Calculated properties

Compound; Symmetry; Case; Method; Remark; Result; experiment
tetragonal HfMoN₇Nb₅; I4mm, #107; -; r2SCAN; -; N(E) within ~0.4 eV of EF 0.367 states/eV per atom; -
orthorhombic AlO₃Ti; Pnma, #62; +1.5% (001) biaxial strain; PBEsol; -; net spin moment 0.20 μB/atom; -
wurtzite-stannite Cu₂MgSe₄Si; -; -; HSE06; -; "lattice constant a 7.975 Å; lattice parameter b 6.829 Å; c-axis length 6.533 Å; density 4.624 g/cm^3; mean NN distance 2.355 Å; minimum first-shell distance around Se 2.281 Å"; a = 7.953, b = 6.797, c = 6.507 Å (single crystal, 293 K, single-crystal X-ray diffraction, on the paper's own axes), density = 4.676 g/cm³ (orthorhombic, single crystal, calculated from X-ray cell)
W2MoSe6; P-6m2; +1.5% biaxial strain in the (0001) plane; PET-MAD-S 1.6+D3(BJ) (machine-learned potential); -; "strain energy per atom 5.971 meV atom⁻¹; average in-plane normal stress (+ tensile, − compressive) 2.921 GPa"; -
monoclinic Ag₂CdS₂Se₂Si; C2, #5; -; HSE06; -; conduction-band effective mass 0.18 m_e; -
rhombohedral CSe₂; R3̄c, #167; at 1 GPa; LDA; -; computed minimum direct band gap 1.501 eV; -
tetragonal CdN₂Si; I4̄2d, #122; -1.2% (001) biaxial strain; HSE06; -; computed electronic band gap 3.11 eV; -
hexagonal HgS; P6₃/mmc, #194; -; HSE06; doubtful: it includes the strain energy of another functional's geometry; formation enthalpy -0.15 eV per atom; HgS (red, P3121): formation enthalpy = -58.6 kJ/mol (298 K)
cubic In₂O₇Si₂; Fd3̄m, #227; at 5 GPa; SCAN+rVV10; -; conduction-band effective mass 0.31 m_e; -
tetragonal Pd₃Sc₂Y; P4/mmm, #123; at 2.5 GPa; PET-OMat-S (machine-learned potential); -; cell volume per atom 18.9 A^3/atom; -
triclinic C₁₈H₁₀S₄; P1̄, #2; at 4 GPa; SCC-DFTB+LJ (tight binding); doubtful; harmonic mean of the directional hole effective masses 1.884 m_e; -
orthorhombic CaCuPd; Imma, #74; -; HSE06; -; computed electronic band gap 0.00 eV; -
orthorhombic Ag₅Ti; Cmmm, #65; -; PBEsol+DMFT; -; "largest local d moment surviving at long times in the paramagnet 1.115 μ_B; maximum instantaneous local moment of a d shell 1.933 μ_B; quasiparticle mass enhancement 1.890"; -
Ru4Cu2NiAl7; C2/m; -; PET-OMat-S (machine-learned potential); -; cell volume per atom 13.2 A^3/atom; -
stannite Cu2ZnGeSe4; I-42m; +2.25% biaxial strain in the (110) plane; HSE06; -; cell volume per atom 22.8 A^3/atom; unstrained Cu2ZnGeSe4 (I-42m): volume = 21.73 Å³/atom (diffraction)
cubic Ag₃Co; Pm3̄m, #221; -; PET-OMat-S (machine-learned potential); -; bulk modulus B0 95 GPa; -